{"formula": "NiRuTiW", "sg": "Pmmm, no. 47", "xc": "r²SCAN", "calculated E_gap [eV]": 0.00}
{"formula": "WN2", "sg": "P6422", "xc": "RS-DDH+SOC", "calculated E_gap [eV]": 1.55}
{"formula": "Zn3PbTe4", "sg": "P-43m, no. 215", "xc": "TPSSh", "calculated E_gap [eV]": 0.50}
{"formula": "GaPtHfLi", "sg": "F-43m, no. 216", "xc": "WC", "calculated E_gap [eV]": 1.38}
{"formula": "Li4OCl2", "sg": "I4/mmm", "xc": "GGA-PBEsol", "calculated E_gap [eV]": 5.05}
{"formula": "Cu2GeS3", "sg": "Cmc21, no. 36", "xc": "DD-RSH-CAM", "calculated E_gap [eV]": 1.84, "experiment": "Cu2GeS3 (Cc): band gap 1.65 eV (powder, 295 K, quantum-efficiency edge)"}
{"formula": "Ag2ScInS4", "sg": "I-4", "case": "+2.4% shear strain between [001] and [100]", "xc": "HSE", "calculated E_gap [eV]": 2.61}
{"formula": "WVHf", "sg": "P3m1, no. 156", "xc": "GGA-PBEsol", "calculated E_gap [eV]": 0.00}
{"formula": "BiZrZn", "sg": "P4/nmm, no. 129", "xc": "r²SCAN", "calculated E_gap [eV]": 0.00}
{"formula": "AgCd2GaTe4", "sg": "I-42m", "case": "+0.5% biaxial strain in the (001) plane", "xc": "HSE", "calculated E_gap [eV]": 1.32}
{"formula": "RuV5Ge2", "sg": "P-4m2, no. 115", "xc": "HSE", "calculated E_gap [eV]": 0.00}
{"formula": "zircon-type LuVO4", "sg": "I41/amd", "case": "+1% uniaxial strain along [110]", "xc": "DD-RSH-CAM+SOC", "calculated E_gap [eV]": 6.09, "experiment": "unstrained LuVO4 (I41/amd): band gap 3.79 eV (normal-incidence reflectance maximum)"}